Computed values

crystal & symmetry & system & method & remark & result & experiment \\
\hline
cubic CsPbF3 & Pm-3m & +1.5% biaxial strain in the (001) plane, other dimensions held & DFT-PBE & doubtful; without LO-TO splitting & highest-frequency Γ mode without LO–TO splitting 144 cm⁻¹ & - \\
β-Sb2Te3 & C2/m & at 4 GPa & PBE+D3(BJ) & - & V/N 28 Å^3/atom & Sb2Te3 (R-3m) at ambient pressure: volume = 31.24 Å³/atom (diffraction) \\
hexagonal ReSnS$_2$Se$_2$ & P$\bar{6}$m2 & - & PBE+D3(BJ) & - & electronic density of states near the Fermi level (within about 0.2 eV) 0.567 states/eV per atom & - \\
orthorhombic Hf$_3$SiO$_8$ & Cmmm & - & DFT-r2SCAN & - & calculated E$_g$ 3.4 eV & - \\